First-principles data

vdW-DF2 gives Ag4IBr3 (Pm-3m) a calculated band gap of 0.77 eV. As measured, AgBr0.75I0.25 (alloy, Fm-3m) has a band gap of 2.45 eV (4.2 K, analysis of the indirect optical absorption edge). DFT-r2SCAN predicts that a substitutional Ba impurity at the Th site in ThAu (Cmcm) (1 in 12) has a lattice parameter a of 3.965 Å, a unit-cell edge length b of 11.48 Å, a c-axis length of 4.688 Å, an average nearest-neighbor distance at the 7-coordinate dopant site of 3.332 Å and an atomic volume change ΔΩ/Ω0 of 2.309 %. DFT-PBE predicts that In2Ga4PAs5 (Pm) has an atomic volume of 25.1 Å³ per atom. DFT-r2SCAN predicts that a substitutional B impurity at the Si site (site 2 of 2) in MoSiC2 (P3m1) (1 in 8) has a density of states within about 0.4 eV of the Fermi energy of 0.397 states/eV per atom. DFT-PBEsol predicts that defect chalcopyrite mercury indium selenide has a lattice parameter a of 5.846 Å and a c-axis length of 11.53 Å. In the lab, it shows a = 5.764, c = 11.8 Å (defect chalcopyrite, 298 K). GLLB-SC gives a two-dimensional (2D) nanosheet of Mo2S2SeTe (Cm) (2 layers) a hole eff. mass (directional harmonic avg.) of 1.495 mₑ. DFT-PBE gives rock-salt sodium iodide an atomic volume of 34.8 Å³ per atom. In the lab, it shows a volume of 33.90 Å³/atom (diffraction). DFT-PBE predicts that Cs2MgTiBr6 (P-3m1) has a magnetic moment per atom of 0.20 Bohr magnetons per atom. r²SCAN+D3(BJ) gives a sheet of AgNO2 (Imm2) (3 layers) a valence band maximum below the vacuum level of 6.50 eV. DFT-PBEsol gives a neutral In vacancy in ScInCS (P3m1) (36-atom cell) a total spin moment ms of the cell of 0.992 μB and a maximum local spin moment of 0.118 μB. DFT-PBEsol predicts that the NiCo2Si6 (100) surface (Immm) (5.7 Å film) has a density of states within about 0.2 eV of the Fermi energy of 0.472 states/eV per atom. DFT (LDA) predicts that the rutile vanadium dioxide (100) surface (P4_2/mnm) (13.6 Å film) has a surface energy of 1.00 J m-2. DFT (LDA) predicts that a neutral Nb-on-W antisite defect (site 2 of 2) in Nb2W2Se5Te3 (P3m1) (36-atom cell) (remark: doubtful) has a density of states within about 0.4 eV of the Fermi energy of 0.525 states/eV per atom. r²SCAN+rVV10 predicts that a substitutional Al impurity at the Zn site in B2 MnZn (1 in 16) has a density of states within about 0.4 eV of the Fermi energy of 0.414 states/eV per atom, a total spin moment ms of the cell of 0.000 μB and a maximum local spin moment of 3.780 μB. DFT-r2SCAN gives a substitutional I impurity at the S site in a sheet of MoS2 (molybdenum disulfide) (12.5% I) (remark: doubtful) a WF of 4.64 eV. DFT (LDA) predicts that N substituting for O (next to 3 Cd and 3 Mg) in Mg2CdO3 (P-3m1) (1 in 12) (remark: doubtful: it includes the strain energy of another functional's geometry) has a substitutional energy of 5.05 eV.